Simulation summary

O1-NiO2 was studied in r²SCAN, where its bulk modulus B0 equals 64 GPa.
Fe2La5N7Nb2Si2 (No. 139) was studied in r²SCAN, where its bulk modulus B0 equals 125 GPa.
Within r²SCAN, BaBe12Zn (No. 226) is found to have a bulk modulus B0 of 90 GPa.
Within r²SCAN, Mn3Pd (Pm-3n) is found to have a bulk modulus B0 of 106 GPa.
Within r²SCAN, MoN (P63/mmc) is found to have a bulk modulus B0 of 372 GPa. In experiments on MoN (P63mc), the bulk modulus is 345 GPa (powder, synchrotron X-ray diffraction in a diamond anvil cell).
Ca6LiNi3O12 (No. 148) was studied in r²SCAN, where its bulk modulus B0 equals 131 GPa.
Within r2SCAN+U, CoFe3HfIn3O12 (No. 186) is found to have a bulk modulus B0 of 182 GPa.
Within r2SCAN+U, Li4CrNbW2O12 (P1) is found to have a bulk modulus B0 of 135 GPa.
MgV3O8 (P21/c) was studied in r2SCAN+U, where its bulk modulus B0 equals 104 GPa.
Within r²SCAN, AlFeO3 (No. 161) is found to have a bulk modulus B0 of 232 GPa.
Within r2SCAN+rVV10, Hg4InAsSe4 (R3m) is found to have a bulk modulus B0 of 51 GPa.
Hf3Tc4W2Zn (No. 160) was studied in r²SCAN, where its bulk modulus B0 equals 212 GPa.
Ni3Pt (No. 194) was studied in r²SCAN, where its bulk modulus B0 equals 204 GPa.
B2Co5Ta3 (No. 127) was studied in r²SCAN, where its bulk modulus B0 equals 260 GPa.
Within r2SCAN+U, K13Fe17O32 (I-4) is found to have a bulk modulus B0 of 62 GPa.
Within r²SCAN, SrY2SnTe2 (P-3m1) is found to have a bulk modulus B0 of 48 GPa.